Computed values

B3LYP predicts that rock salt chromium nitride has a B0 of 257 GPa. Experimentally, CrN (Fm-3m) has a bulk modulus of 257 GPa (powder, 300 K, synchrotron X-ray diffraction in a large-volume press).
revPBE gives cubic cobalt(II,III) oxide a heat of formation of -0.88 eV per atom. Experiment gives it a formation enthalpy of -892 kJ/mol (298 K, thermochemical tables).
G0W0@r2SCAN gives C (Fd-3m) (on the r2SCAN structure) a computed band gap of 5.80 eV. When C (Fd-3m) is measured, the band gap is 5.4 eV (diamond, 0 K).
revPBE gives strontium thiogallate (SrGa2S4) (Fddd, No. 70) a computed minimum direct band gap of 3.00 eV.
r2SCANh gives spinel CdCr2O4 (Fd-3m) a V/N of 11.3 Å3/atom. In the lab, it shows a volume of 11.34 Å³/atom (diffraction).
RPBE predicts that lithium fluoride (LiF) (Fm-3m, No. 225) has a C33 of 87.5 GPa, a C44 of 56.4 GPa and a C66 of 56.4 GPa. Experiment gives LiF (Fm-3m) a C44 of 63.7 GPa (B1, single crystal, 298 K, adiabatic).
vdW-DF3-opt2 gives GdCOB (Ca4GdO(BO3)3) (Cm, No. 8) a heat of formation of -3.18 eV per atom.
B3LYP predicts that defect chalcopyrite zinc indium telluride has a computed minimum direct band gap of 1.79 eV. Experimentally, ZnIn2Te4 (I-4) has a smallest direct gap of 1.87 eV (reflectivity).
GGA-PBEsol predicts that Bi2CdS4 (C2/m, No. 12) has a lattice parameter along the a axis of 12.986 angstrom, a lattice parameter b of 3.959 angstrom, a c-axis length of 14.516 angstrom and a lattice parameter β of 116.35 deg. In experiments on it, a = 13.12, b = 3.986, c = 14.623 Å (single crystal, 296.2 K, single-crystal X-ray diffraction, on the paper's own axes).
SCAN gives cubic strontium titanate a modulus of elasticity in shear (isotropic) of 124 GPa, an isotropic Young's modulus of 307 GPa, a ν_iso of 0.237, a C11 of 360 GPa, a C12 of 111 GPa and a C13 of 111 GPa. Measurements on it find a shear modulus of 116.78 GPa (perovskite, cubic, 298 K, Hill average of single-crystal constants, ultrasonic pulse), a Young's modulus of 285 GPa, a Poisson's ratio of 0.23, a C11 of 319 GPa (cubic perovskite, 298 K) and a C12 of 102 GPa (cubic, single crystal, 298 K).
AM05 predicts that MgAl2O4 spinel (Fd-3m) has a longitudinal sound velocity of 9.50 km s⁻¹, a transverse acoustic velocity of 5.28 km s⁻¹ and a θ_Debye of 813 K. Experimentally, it has a longitudinal speed of sound of 9.93 km/s (spinel), a transverse speed of sound of 5.68 km/s (spinel, mean value for mineral) and a Debye temperature of 861.4 K (spinel, single crystal, 298 K, from elastic constants, Hill average from single-crystal elastic constants).
B3LYP gives chromium germanium carbide MAX phase (P6_3/mmc, No. 194) a C33 of 232 GPa, a C44 of 84.0 GPa and a C66 of 78.3 GPa.